TiMo [C2/m] / r2SCAN / calculated band gap 0.0 eV
LuAg2In [Fm-3m] / PBE / formation energy -0.4 eV per atom
Zn₂SeTe [P3m1, No. 156] / PET-MAD-S 1.6 (machine-learned potential) / elastic constant C44 21.69 GPa
CuZr [Cmcm] / SevenNet-0 (machine-learned potential) / volume 18 Å³ per atom
Heusler MnFe₂Si / WC / net magnetic moment 0.8 μB per atom [expt.: saturation moment per atom 0.4625 μB (2 K, spontaneous magnetization)]
Ni2Cu3 [C2/m] / PBE / lattice constant a 7.956 Å / lattice constant b 3.591 Å / lattice constant c 5.634 Å / density 8.924 g/cm³ / mean distance to the nearest neighbour 2.515 Å / β of the conventional cell 134.6 °
Sr₂TiSnO₆ [I4/m, No. 87], -2.4% biaxial strain in the (001) plane / optB88-vdW / calculated smallest direct gap 2.867 eV
In2GaAlO6 [R3] / HSE06 / calculated smallest direct gap 3.656 eV
Sc₂Se₃ [Pnma, No. 62], +2% biaxial strain in the (100) plane / PBE0 / calculated band gap 1.8 eV [expt.: unstrained Sc2Se3 (Fddd): band gap 2.13 eV]
WMoC₂ [Pmm2, No. 25], +2.25% shear strain between [100] and [010] / PBEsol / density of states within about 0.2 eV of the Fermi level 0.188 states/eV per atom / mean Fermi velocity 5.057 10⁵ m/s / energy relative to the unstrained cell 4.850 meV/atom / shear stress 6.713 GPa
BaPbZr₂O₆ [Cm, No. 8], -2.25% biaxial strain in the (100) plane, other dimensions held / PBEsol / mean in-plane stress, positive in tension -8.899 GPa
In₂AlSb₃ [P3m1, No. 156] / HSE06 / calculated band gap 0.5 eV
NiAs-type CoS / PBEsol / formation energy -0.4 eV per atom [expt.: formation enthalpy -82.8 kJ/mol, or -0.429 eV/atom]
CdCl2-type NiCl2 [R-3m] / PBE+U / largest spin moment on one atom 1.736 μB [expt.: ordered moment 2.11 μB (for Ni)]
Ca₂Br₃Cl [Pm, No. 6], +1.2% uniaxial strain along [001] / r2SCAN / longest distance from Cl to its first shell of neighbours 2.771 Å / mean transverse strain -0.502 %
Sn₃GeTe₄ [R3m, No. 160], +1.2% biaxial strain in the (10-10) plane / PET-OMat-S (machine-learned potential) / volume 33 Å³ per atom